Simulation summary

* omega-Ti, (0001) in-plane biaxial strain of -0.5%: r²SCAN average volume per atom 16.9 Å3/atom [lab value: unstrained Ti (P63/mmc): volume = 17.64 Å³/atom (diffraction)]
* fluorite-type Ga₂Au: GGA-PBEsol average volume per atom 18.8 Å3/atom [lab value: volume = 18.57 Å³/atom (diffraction)]
* ZrLi (space group Pm-3m): GGA-PBEsol average volume per atom 18.3 Å3/atom
* tetragonal NiRuSi₂ (space group P4/mmm): r²SCAN average volume per atom 11.7 Å3/atom